Computed values

Calculations on Cd2Zn2SeTe3 (space group P-4m2) with HSE06 yield a calculated Eg of 1.65 eV.

Calculations on ZrTiVN3 (space group P3m1, #156) (ε_biax = -1.5% in the (11-20) plane) with LDA yield a V/N of 9.5 Å^3/atom.

Calculations on 413 MAX phase Ti4AlN3 with HSE06 yield a V/N of 11.1 Å^3/atom. In the lab, it shows a volume of 11.33 Å³/atom (diffraction).

With HSE06, we obtain for FeCoGa (space group I4mm, #107) a DOS within ~0.2 eV of EF of 0.390 states/eV per atom, a spin polarisation near the Fermi level of -49.68 % and a largest local magnetic moment (spin contribution) of 3.025 μB.

Calculations on Ti3V2N4 (space group C2/m, #12) with r2SCAN yield a calculated Eg of 0.00 eV.

Calculations on MgHf2C (space group R3m, #160) (lattice parameters set to MgTi2C values) with r2SCAN yield a DOS within ~0.2 eV of EF of 0.663 states/eV per atom, a mean Fermi speed of 3.140 10⁵ m/s, an elastic stiffness constant C11 of 275.1 GPa, an elastic stiffness constant C12 of 154.1 GPa, an elastic stiffness constant C13 of 107.2 GPa and an elastic stiffness constant C33 of 285.9 GPa.

Calculations on B3 MgTe (ε_biax = +0.5% in the (110) plane) with WC yield a V/N of 33.7 Å^3/atom. Experiment gives unstrained MgTe (P63mc) a volume of 33.00 Å³/atom (diffraction).

Calculations on ordered ZnSe0.1S0.1Te0.8 (space group C222, #21) with PBEsol yield a direction-averaged hole mass mh (harmonic mean) of 0.197 m_0.

With SevenNet-0 (machine-learned potential), we obtain for SrGeCl6 (space group Fm-3m, #225) an E_form of -1.41 eV/atom.

Calculations on BaAlTe2F (space group P4/mmm, #123) (lattice parameters set to BaScTe2F values) with PBEsol yield a calculated Eg of 0.00 eV.

Calculations on Co9ZnGa2 (space group P4/mmm, #123) (at a pressure of 8 GPa) with PBEsol yield a relative volume change of -3.469 %.

Calculations on TiNb2WCo2 (space group I4mm) (+3% biaxial strain in the (001) plane, other dimensions held) with HSE06 yield a DOS within ~0.4 eV of EF of 0.732 states/eV per atom, a ΔE vs. the undeformed cell of 41.56 meV per atom and a mean in-plane normal stress in the tension-positive convention of 14.25 GPa.

With r2SCAN, we obtain for RhSn (space group Pnma, #62) (ε_biax = -2.4% in the (100) plane) a longest Rh bond length in the first coordination shell of 3.035 Å and an out-of-plane strain ε⊥ for the (100) orientation of 2.514 %.

With r2SCAN, we obtain for CaMnTeSO8 (space group P3m1) (on the lattice of CaMgTeSO8) (remark: doubtful) a direction-averaged hole mass mh (harmonic mean) of 3.216 m_0.

With rev-vdW-DF2, we obtain for NiRe2O8 (space group P-3, #147) (↑↑↓ spin order) a net magnetization of 0.06 μ_B/atom.

With MS2, we obtain for BaSrRhH5 (space group Imm2, #44) a V/N of 14.9 Å^3/atom.